- orthorhombic Cu3Mn [Cmmm], -1.5% uniaxial strain along [010]: SevenNet-0 (machine-learned potential) (remark: not the ground state) total energy per atom referenced to zero strain 0.144 meV per atom, axial stress under uniaxial loading (tensile positive) -0.224 GPa
- trigonal V2NbTiN4 [P3m1], -1.5% biaxial strain in the (0001) plane: PBEsol unit-cell edge length a 3.416 Å, c 8.322 Å, theoretical density 5.896 g/cm³, mean nearest-neighbor separation 1.972 Å, minimum first-shell distance around V 1.971 Å, longest center-to-vertex distance in the V coordination polyhedron 2.134 Å
- LiAgSn2 [P-3m1], at 2 GPa: CHGNet 0.3.0 (machine-learned potential) mean atomic volume 22.0 Å^3/atom
- MgHgZn2O4 [P3m1]: PBE theoretical density 6.391 g/cm³, mean nearest-neighbor separation 2.021 Å, unit-cell edge length a 3.346 Å, c 11.25 Å, average distance from the Hg site to its 4 nearest neighbors 2.274 Å
- cubic perovskite NbSrO3 [Pm-3m]: SevenNet-l3i5 (machine-learned potential) mean atomic volume 13.7 Å^3/atom [expt.: NbSrO3 (Pnma): volume 13.07 Å³/atom (diffraction)]
- orthorhombic VZn2O4 [Imma]: PBE+U mean atomic volume 11.1 Å^3/atom
- orthorhombic Li2HOCl [Pnma], -1.2% biaxial strain in the (001) plane: PBEsol mean atomic volume 14.3 Å^3/atom
- tetragonal LiCs2AsI6 [P4/mmm], +2% biaxial strain in the (001) plane: PBEsol (001) out-of-plane strain -1.523 %
- tetragonal CuY2S4 [I4/mmm]: SevenNet-0 (machine-learned potential) (remark: without LO-TO splitting) maximum zone-center phonon frequency (no LO-TO splitting) 443 1/cm
- hexagonal MoSeTe [P-6m2]: optB88-vdW conduction-band effective mass 0.74 m₀
- TiNbC2 [P4/mmm]: MS2 average DOS within approximately ±0.4 eV of the Fermi level 0.310 states/eV per atom
- trigonal TiSi2C2Sn [P3m1]: TPSS average DOS within approximately ±0.2 eV of the Fermi level 0.396 states/eV per atom, maximum site-projected spin moment 0.290 μB